We ran r²SCAN+rVV10 on scandium monoiodide (P4/nmm) and found that its average volume per atom is 28.7 Å³ per atom.

We ran DFT-r2SCAN on Al6C5 (C2/m) and found that its total magnetic moment per atom is 0.00 μ_B/atom.

We ran r²SCAN+rVV10 on silicon diiodide (Pnma) and found that its chain–chain binding energy E_bind is 168 meV/Å.

We ran DFT-r2SCAN on zinc tantalate (P-3) and found that its average volume per atom is 11.6 Å³ per atom. In experiments on ZnTa2O6 (Pbcn), the volume is 11.32 Å³/atom (diffraction).

When Pt6Sb (P6_3/m) is calculated with DFT-r2SCAN, the crystal density is 19.10 g cm⁻³, the energy relative to competing phases is 87 meV/atom, the cohesive energy E_c is 5.30 eV per atom and the electronic density of states at the Fermi level N(E_F) is 0.90 per eV per atom.

When N5Nb4 (001) (I4/m) is calculated with DFT-PBEsol, the work function φ is 3.36 eV.

When AuNNi3 (Pm-3m) (face: (1 0 0)) is calculated with DFT-r2SCAN, the surface energy of the most stable (100) termination is 1.30 J/m^2 and the Φ_(100) (most stable termination) is 5.02 eV.

When aluminium fluoride (R-3) is calculated with DFT-r2SCAN, the average volume per atom is 11.5 Å³ per atom. Measurements on AlF3 (R-3c) find a volume of 10.92 Å³/atom (diffraction).

We ran HSEsol on Ge8O47SeTi16 (P1) and found that its calculated bandgap is 3.88 eV.

When Nd2O12Te3 (P-3m1) is calculated with DFT-HSE06, the crystal density is 5.13 g cm⁻³ and the energy relative to competing phases is -5 meV/atom.

When Ca4TeS3 (P21/m) is calculated with the study of doping limits (r²SCAN+rVV10, against HSE06's band edges), the Fermi-level limit for hole doping, measured upward from the top of the valence band is -0.64 eV, the n-type doping limit below the CBM is -1.21 eV and the larger of the n-type and p-type doping limits is -0.64 eV.

When Au6LiNi (001) (P4/mmm) is calculated with DFT-r2SCAN (remark: on the second side of (001), next to Au), the r²SCAN barrier height E_b for dissociative chemisorption of gaseous H2 is 0.82 eV, the E_ads(dissociated H2, adjacent fragments, r2SCAN) is 0.22 eV and the energy of the H2 dissociation transition state with the r2SCAN functional is 0.82 eV.

When ThTe4 (P4/nbm) is calculated with DFT-HSE06, the calculated bandgap is 1.05 eV.

When BN (P63mc) is calculated with r²SCAN+rVV10, without spin-orbit coupling, at 300 K, the electron effective mass for density of states calculations is 1.07 m₀ and the valence-band DOS effective mass is 1.56 m₀.

We ran the study of doping limits (r²SCAN, against HSE06's band edges) on K2SrCu2Ge2Se6 (C2) and found that its Fermi-level limit for hole doping, measured upward from the top of the valence band is 0.78 eV, its n-type doping limit below the CBM is 1.06 eV and its minimum of the electron and hole doping limits is 0.78 eV.

When Ag2Ca6SbTe9 (P-31m) is calculated with DFT-r2SCAN, the bulk modulus B is 43 GPa.